formula  symmetry  system  experiment  functional  result
(101̄1)-oriented GaMoGe surface  P3₂12  -  -  DFT (r2SCAN)  surface energy γ 1.71 J/m^2
Pb₂PtZr₆  P6̄2m  -  -  r²SCAN+rVV10  theoretical density 9.52 g/cm^3; energy above the convex hull of competing phases -11 meV per atom; atomisation energy per atom 5.88 eV atom⁻¹; DOS(EF) 0.79 per eV per atom
(111)-oriented Ru₅Zr₂SiB₂ surface  P4/mbm  -  -  DFT (r2SCAN)  surface energy γ 2.89 J/m^2
Ga₈YGd₇O₂₄  Cm  -  -  hybrid DFT (HSE06)  calculated electronic band gap 5.72 eV
Co3Ni2  R-3m  -  -  DFT (r2SCAN)  ΔEf 0.01 eV atom⁻¹
Fe2GeO4  Fd-3m  -  -  r²SCAN+U  free energy of adsorption ΔG_ads of OH 0.37 eV; OER overpotential 0.59 V; ΔG_O* − ΔG_OH* 1.82 eV
TaHfB₃  Cmcm  -  -  r²SCAN+rVV10  theoretical density 12.45 g/cm^3; energy above the convex hull of competing phases 183 meV per atom; atomisation energy per atom 7.62 eV atom⁻¹; DOS(EF) 0.16 per eV per atom
(001)-oriented tetragonal tungsten bronze Ta₅Ba₃O₁₅ surface  -  -  -  DFT (r2SCAN)  surface energy γ 1.19 J/m^2
(101)-oriented Ti₃Zr₂Ge₄ surface  Pnma  -  -  DFT (r2SCAN)  surface energy γ 1.86 J/m^2
ZrTl₂Ge₃O₉  P6₃/m  neutral missing oxygen atom  -  hybrid DFT (HSE06)  ΔM_tot per vacancy 0.00 Bohr magnetons
Cu23Ag17  P1  (010) surface  -  RPBE  surface energy γ 0.74 J/m^2
GaSiSe₃  R3̄  -  -  r²SCAN+rVV10  ΔEf -0.52 eV atom⁻¹
Hf₄Ca₃SrO₁₂  Pm  -  -  r²SCAN+rVV10  shear elastic modulus 100 GPa; elastic modulus 251 GPa
ordered SiSe₀.₀₆₂₅S₁.₉₃₇₅  C2  -  -  B3LYP  calculated band gap including spin-orbit coupling 4.62 eV; theoretical density 2.18 g/cm^3; energy above the convex hull of competing phases 72 meV per atom
zinc-blende ZnSe  -  -  density 5.262 g/cm³ (zincblende), cohesive energy 119.2 kcal/mol, or 2.585 eV per atom (atomization energy per formula unit)  r²SCAN+rVV10  theoretical density 5.34 g/cm^3; energy above the convex hull of competing phases -494 meV per atom; atomisation energy per atom 3.02 eV atom⁻¹
MgBe2N2  P-3m1  -  -  DFT (r2SCAN)  ΔEf -1.21 eV atom⁻¹
MoNbO₄  Cmmm  double counting: following, kelvin: 600  -  r²SCAN+DMFT at 600 K, paramagnetic  largest long-lived local moment along one axis in paramagnetic DMFT 2.64 Bohr magnetons
Ti3O5  C2/m  -  density 4.24 g/cm³ (298 K)  r²SCAN+U  theoretical density 4.13 g/cm^3; energy above the convex hull of competing phases 32 meV per atom
ZnCu₂GeTe₃S  Cm  chlorine interstitial  -  r²SCAN+rVV10, against HSE06's band edges  donor CTL below the CB minimum 0.17 eV; deepest defect level measured from the nearest band edge 0.17 eV
Co₄Gd₈Ba₅O₂₁  I4/m  -  -  r²SCAN+U  net spin moment 0.00 μB per atom
(131)-oriented GaPr₃O₆ surface  Cmc2₁  -  -  r²SCAN+rVV10  surface energy γ 1.40 J/m^2
HgCu₂GeTe₂S₂  C2  -  -  r²SCAN+rVV10  theoretical density 6.32 g/cm^3; energy above the convex hull of competing phases 57 meV per atom; atomisation energy per atom 3.24 eV atom⁻¹
Ti₂HfO₆  C2/m  -  -  hybrid DFT (HSE06)  calculated smallest direct gap 4.89 eV; calculated band gap including spin-orbit coupling 4.69 eV
CsCl-type ZnZr  -  -  -  DFT (r2SCAN)  shear elastic modulus 53 GPa; elastic modulus 137 GPa
trirutile iron tellurate  -  -  -  r²SCAN+U  bulk modulus K 203 GPa
(111)-oriented Pt₇Rh₁₆Sc surface  Cm  -  -  DFT (r2SCAN)  surface energy γ 2.41 J/m^2
YHf3N4  P63/mmc  dilute Mo solute  -  DFT (r2SCAN)  Mo solution enthalpy 1.14 eV; enthalpy of solution of Mo at saturation 1.29 eV; change in supercell volume due to one Mo atom -1.7 Å3
Au₂Ti  I4/mmm  non-spin-polarized  Au2Ti (I4/mmm): volume 16.74 Å³/atom (diffraction)  DFT (r2SCAN)  average volume per atom 16.8 Å³/atom
MnCaNa₃N₃  C2/m  -  -  DFT (r2SCAN)  highest magnetic moment on any atom 0.94 Bohr magnetons; saturation magnetisation μ_0M_s 0.00 T; absolute spin polarisation at the Fermi level 0.00 %
potassium dinitramide  P2₁/c  -  -  DFT (r2SCAN)  average volume per atom 13.4 Å³/atom
CuKTe₂  P4₂/ncm  -  -  r²SCAN+rVV10  average volume per atom 31.7 Å³/atom
Hf₂RbBr₉  P2/c  -  -  r²SCAN+rVV10  average volume per atom 32.3 Å³/atom